- TiNb2TaC4 [P2/m, monoclinic], uniaxially strained by +1.5% along [100]: PBE mean atomic volume 11.1 Å³ per atom
- ZrN [F-43m, cubic]: PET-OMat-S (machine-learned potential) mean atomic volume 15.4 Å³ per atom; vs measured: ZrN (Fm-3m): volume 11.99 Å³/atom (diffraction)
- VCrSe2 [C2/m, monoclinic], (001) biaxial strain, ε = -1%: SevenNet-l3i5 (machine-learned potential) (remark: doubtful) mean atomic volume 17.9 Å³ per atom
- IrPtGe2 [Pmn2_1, orthorhombic], pressurized to 3 GPa: PET-OMat-S (machine-learned potential) mean atomic volume 16.1 Å³ per atom
- La2CdMoO6 [R-3, rhombohedral]: PBEsol mean atomic volume 13.7 Å³ per atom
- Sn2SiGeO8 [Immm, orthorhombic], (001) biaxial strain, ε = -1.5%: rigid-ion Morse (force field) mean atomic volume 10.1 Å³ per atom
- CdZnTe2 [P3m1], -0.75% uniaxial strain along [11-20]: bond-order (force field) mean atomic volume 30.6 Å³ per atom
- SnSi3Ge4 [Pmm2], +1% biaxial strain in the (001) plane: PBE mean atomic volume 24.1 Å³ per atom
- Ge3C [R3m]: PBE mean atomic volume 17.9 Å³ per atom
- SiSn [Imm2]: PBE mean atomic volume 27.7 Å³ per atom
- tetragonal rutile SnO2, (110) biaxial strain, ε = +0.75%: PET-MAD-S 1.6+D3(BJ) (machine-learned potential) mean atomic volume 12.1 Å³ per atom; vs measured: unstrained SnO2 (P42/mnm): volume 11.92 Å³/atom (diffraction)
- MoCo3GeSi3 [R3, rhombohedral], pressurized to 6 GPa: PET-OMat-S (machine-learned potential) mean atomic volume 12.1 Å³ per atom
- Ba2TiPbO6 [Amm2, orthorhombic], (001) biaxial strain, ε = -1.5%: r2SCAN mean atomic volume 14.3 Å³ per atom
- Fe2Co3Pt3 [R-3m, rhombohedral]: EAM (force field) mean atomic volume 11.9 Å³ per atom
- Sn2GeSi5 [Cm, monoclinic], uniaxially strained by +2% along [100]: PBE mean atomic volume 24.7 Å³ per atom
- CaMgGe [F-43m]: vdW-DF-cx mean atomic volume 25.7 Å³ per atom